{"formula": "tetragonal RuAl2", "sg": "I4/mmm", "case": "uniaxial strain ∥ [001]: +0.75%", "xc": "r2SCAN meta-GGA", "strain energy per atom [meV/atom]": 0.539, "longitudinal stress in uniaxial tension (+) or compression (−) [GPa]": 1.657}
{"formula": "rhombohedral VInO3", "sg": "R-3", "xc": "CHGNet 0.3.0 (machine-learned potential)", "stiffness matrix element C44 [GPa]": 32.34, "ν_H": 0.382, "longitudinal sound speed in the polycrystalline material [km/s]": 5.477, "polycrystalline transverse sound velocity [km/s]": 2.395, "elastic-constant Debye temperature T_D [K]": 351.3}
{"formula": "MgWO4", "sg": "I41/a", "experiment": "MgWO4 (P2/c): volume = 11.00 Å³/atom (diffraction)", "xc": "PET-OMat-S (machine-learned potential)", "cell volume per atom [Å3/atom]": 11.4}
{"formula": "KIn4", "sg": "I4/mmm", "xc": "r2SCAN meta-GGA", "ρλ along the c-axis [10⁻¹⁶ Ω m²]": 68.23}
{"formula": "trigonal KScS2", "sg": "P-3m1", "experiment": "KScS2 (R-3m): volume = 22.76 Å³/atom (292 K, diffraction)", "xc": "rev-vdW-DF2", "cell volume per atom [Å3/atom]": 23.0}
{"formula": "monoclinic InGa2AlN2P2", "sg": "Pm", "xc": "r2SCAN meta-GGA", "cell volume per atom [Å3/atom]": 16.4}
{"formula": "Sc2O2IBr", "sg": "C2/m", "xc": "r2SCAN+D3(BJ)-ATM", "remark": "doubtful: the cell and its end members may not have kept one structure", "enthalpy of mixing ΔH_mix from the C2/m end members ScOI and ScOBr [meV/atom]": 13.22}
{"formula": "rhombohedral Ag5Sn", "sg": "R32", "xc": "MACE-MPA-0 (machine-learned potential)", "Voigt–Reuss–Hill shear modulus [GPa]": 19.02, "aggregate Young's modulus Y (VRH) [GPa]": 51.94, "stiffness matrix element C11 [GPa]": 91.36, "stiffness matrix element C12 [GPa]": 59.21, "stiffness matrix element C13 [GPa]": 45.00, "stiffness matrix element C33 [GPa]": 98.71}
{"formula": "trigonal SnGe5", "sg": "P3m1", "case": "under 1.5 GPa pressure", "xc": "DFT-LDA", "remark": "without LO-TO splitting", "highest phonon wavenumber at q = 0 (without LO–TO splitting) [cm⁻¹]": 288}
{"formula": "rhombohedral PbCd5S6", "sg": "R3", "xc": "DFT (PBEsol)", "cell volume per atom [Å3/atom]": 26.0}
{"formula": "tetragonal RaAuSeF", "sg": "P4/nmm", "case": "(110)-plane biaxial strain: -1.5%", "xc": "r2SCAN meta-GGA", "cell volume per atom [Å3/atom]": 23.3}
{"formula": "tetragonal SrSn2S3", "sg": "I4/mmm", "case": "using the CaSn2S3 cell parameters", "xc": "r2SCAN meta-GGA", "R(589 nm) [%]": 45.16, "n(589 nm)": 3.905, "k (589 nm)": 2.103, "n(193 nm)": 1.454, "k (193 nm)": 1.588}